First-principles data

orthorhombic nickel monosilicide (space group Pnma, no. 62), uniaxial [001] strain of -1.2%
functional: GGA-PBE
lattice constant a: 5.177 Å
b-axis length: 3.390 Å
length of lattice vector c: 5.551 Å
mass per unit volume: 5.918 g/cm³
mean nearest-neighbour (NN) spacing: 2.285 Å
smallest first-neighbour distance of nickel: 2.285 Å
experiment: NiSi (Pnma): a = 5.173, b = 3.338, c = 5.605 Å (diffraction, on the paper's own axes); unstrained NiSi (B31 (MnP type), Pnma): density = 5.86 g/cm³

KNaTa2S6 (space group P4/mmm)
functional: GGA-PBEsol
lattice constant a: 4.796 Å
length of lattice vector c: 9.588 Å
mass per unit volume: 4.642 g/cm³
mean nearest-neighbour (NN) spacing: 2.593 Å
smallest first-neighbour distance of tantalum: 2.389 Å
longest Ta–neighbour distance in the first coordination sphere: 2.405 Å

HfW2TiSi4 (space group Pm), -0.5% biaxial strain in the (001) plane
functional: GGA-PBEsol
lattice constant a: 4.845 Å
b-axis length: 3.994 Å
length of lattice vector c: 6.116 Å
mass per unit volume: 9.914 g/cm³
mean nearest-neighbour (NN) spacing: 2.525 Å
smallest first-neighbour distance of titanium: 2.585 Å

pseudobrookite-type magnesium dititanate, -2% biaxial strain parallel to (100)
functional: r²SCAN
lattice constant a: 3.799 Å
b-axis length: 9.534 Å
length of lattice vector c: 9.803 Å
mass per unit volume: 3.742 g/cm³
mean nearest-neighbour (NN) spacing: 1.884 Å
smallest first-neighbour distance of oxygen: 1.802 Å
experiment: MgTi2O5 (Cmcm): a = 3.739, b = 9.719, c = 10.016 Å (powder XRD, on the paper's own axes); unstrained MgTi2O5 (Cmcm): density = 3.66 g/cm³

Mg3HgSTe3 (space group Pmm2, no. 25), uniaxial [100] strain of -0.5%
functional: GGA-PBEsol
lattice constant a: 4.430 Å
b-axis length: 8.956 Å
length of lattice vector c: 6.207 Å
mass per unit volume: 4.642 g/cm³
mean nearest-neighbour (NN) spacing: 2.627 Å
smallest first-neighbour distance of sulfur: 2.446 Å

Mg2SiO4 (space group P-3m1), +1% uniaxial strain along [0001]
functional: GGA-PBEsol
lattice constant a: 5.933 Å
length of lattice vector c: 4.838 Å
mass per unit volume: 3.168 g/cm³
mean nearest-neighbour (NN) spacing: 1.778 Å
smallest first-neighbour distance of silicon: 1.629 Å
longest Si–neighbour distance in the first coordination sphere: 1.665 Å
experiment: unstrained Mg2SiO4 (phase not stated): density = 3.21 g/cm³ (orthorhombic)

CrNbCSi (space group R3m), +2% biaxial strain in the (0001) plane
functional: GGA-PBEsol
lattice constant a: 3.029 Å
length of lattice vector c: 18.81 Å
mass per unit volume: 6.166 g/cm³
mean nearest-neighbour (NN) spacing: 2.175 Å
smallest first-neighbour distance of niobium: 2.174 Å
longest Nb–neighbour distance in the first coordination sphere: 2.174 Å

MgGa2GeN4 (space group Pmm2, no. 25), -1% biaxial strain parallel to (001)
functional: GGA-PBEsol
lattice constant a: 3.152 Å
b-axis length: 6.419 Å
length of lattice vector c: 4.559 Å
mass per unit volume: 5.263 g/cm³
mean nearest-neighbour (NN) spacing: 1.881 Å
smallest first-neighbour distance of nitrogen: 1.837 Å

CsKAgInCl6 (space group P4/nmm, no. 129)
functional: GGA-PBEsol
lattice constant a: 7.299 Å
length of lattice vector c: 10.30 Å
mass per unit volume: 3.675 g/cm³
mean nearest-neighbour (NN) spacing: 2.751 Å

Ga3Al3NAs5 (space group Pmm2, no. 25), +1.6% biaxial strain parallel to (001)
functional: GGA-PBE
lattice constant a: 3.996 Å
b-axis length: 3.996 Å
length of lattice vector c: 16.27 Å
mass per unit volume: 4.338 g/cm³
mean nearest-neighbour (NN) spacing: 2.396 Å
smallest first-neighbour distance of gallium: 2.192 Å

gamma-sodium ferrite
functional: PBE+U
lattice constant a: 5.674 Å
length of lattice vector c: 7.207 Å
experiment: a = 5.631, c = 7.377 Å (γ, 1373 K, neutron powder diffraction)

tungsten diarsenide (space group C2/m, no. 12)
functional: GGA-PBE
lattice constant a: 9.171 Å
b-axis length: 3.353 Å
length of lattice vector c: 7.749 Å
mass per unit volume: 10.65 g/cm³
mean nearest-neighbour (NN) spacing: 2.569 Å
angle between the a and c axes of the conventional cell: 119.2 °
experiment: a = 9.085, b = 3.318, c = 7.69 Å (powder, X-ray diffraction, on the paper's own axes)